NaTaSe2 in P63/mmc, carriers: electrons
functional: PBEsol, with HSE06's band energies
acoustic-mode share of the resistance to electron transport, to the nearest 5 percent: 15 %
DOS effective mass m*d of electrons with HSE06 band energies: 1.75 mₑ

RbLiO in No. 62
functional: DFT (r2SCAN)
hole effective mass in the heaviest direction: 23.11 mₑ
separation ΔE between the top valence band and the next lower band at the hole band edge: 0.03 eV
smallest vertical gap to the next band up among states near the conduction band edge: 1.47 eV
minimum energy spacing between the highest and second-highest valence bands near the band edge: 0.00 eV

MgPd2Ga in Fm-3m
functional: DFT (r2SCAN)
room-temperature resistivity: 9.3 micro-ohm cm

Y2BeB3 in Pmm2
functional: DFT (r2SCAN)
E_form: -0.43 eV atom⁻¹

ThCu2P2 in No. 164
functional: hybrid DFT (HSE06)
computed band gap: 0.38 eV

Zr6Ti4Sb7 in No. 162
functional: DFT (r2SCAN)
transport spin polarization (negative if minority spins dominate): 4 %
minimum plasma frequency over all directions: 2.03 eV
maximum plasma frequency over all directions: 2.20 eV
ρλ product: 27.9 10⁻¹⁶ Ω m²
product of bulk resistivity and mean free path along the most favourable axis: 26.1 10⁻¹⁶ Ω m²
highest ρλ among the transport axes: 28.9 10⁻¹⁶ Ω m²

V2B3 in No. 63
functional: DFT (r2SCAN)
E_form: -0.85 eV atom⁻¹
expt.: formation enthalpy = -345.18 kJ/mol (298 K)

Ba2GeI6 in No. 157
functional: DD-r2SCANH with spin-orbit coupling
lowest direct band-to-band transition energy minus band gap in DD-r2SCANH: 0.35 eV

LiAcSb2Se in I4/mmm
functional: r2SCAN+rVV10
fraction of incident solar radiation absorbed by a flat surface: 41 %
localized surface plasmon resonance quality factor −ε1/ε2 at 1064 nm: 2.09
reflectivity R(λ = 1064 nm): 66 %
luminous transmittance in daylight (10 nm film): 66 %
reflectance difference between polarizations at 1064 nm: 69 points

Na2As2SeS3 in No. 1
functional: an optimally tuned hybrid (PBE-based, with a spin-orbit correction)
computed difference between the minimum direct gap and the fundamental gap with the optimally tuned hybrid functional: 0.02 eV

C49 HfSi2 in Cmcm
functional: DFT (r2SCAN)
volume per atom: 16.2 Å³ per atom
expt.: volume = 16.23 Å³/atom (diffraction)

K2Ga6Ge in P6/m, wavelength: 633, thickness: 10
functional: PBE, from the optical spectrum
Drude plasma energy ħω_p: 7.20 eV

Li10PbSi2O10 in C2/m
functional: r2SCAN, averaged at 300 K
average hole effective mass: 5.73 mₑ

sodium trifluoroberyllate in No. 14
functional: r2SCAN+rVV10
volume per atom: 11.6 Å³ per atom

Tl2AgCuS2 in No. 11
functional: DFT (r2SCAN)
computed smallest direct gap: 0.40 eV

AcTc2Si2 in I4/mmm
functional: DFT (PBE)
volume per atom: 19.5 Å³ per atom

SrGaSn in No. 186
functional: DFT (r2SCAN)
phonon-limited resistivity at 300 K along the most conductive direction (r2SCAN): 24.60 micro-ohm cm
resistivity ratio of the least conductive to the most conductive direction at the r2SCAN level: 2.79
r2SCAN electron-phonon resistivity at 77 K in the Ziman approximation: 8.90 micro-ohm cm
temperature coefficient of the phonon-limited resistivity at 300 K in r2SCAN: 0.345 % per K
r2SCAN Drude scattering time τ at 300 K: 8.7 fs
ħω_p (r²SCAN): 3.61 eV

Ca2MgPd2 in C2/m
functional: DFT (r2SCAN)
net spin moment: 0.00 μ_B/atom

Rb2As3 in No. 69
functional: DFT (r2SCAN)
net spin moment: 0.00 μ_B/atom

KNaTeO3 in No. 146
functional: r2SCAN+rVV10
net spin moment: 0.00 μ_B/atom

Ca13Mg8Te7O42 in No. 146
functional: hybrid DFT (HSE06)
computed band gap: 4.59 eV

RbTlCr2O8 in No. 12
functional: r2SCAN+rVV10
theoretical density: 4.41 g cm⁻³
ΔE vs. competing phases: 1 meV/atom
atomization energy per atom: 4.51 eV atom⁻¹

TlWO2F3 in No. 4
functional: DFT (r2SCAN)
E_form: -2.47 eV atom⁻¹

gallium selenide in No. 10
functional: r2SCAN+rVV10
net spin moment: 0.00 μ_B/atom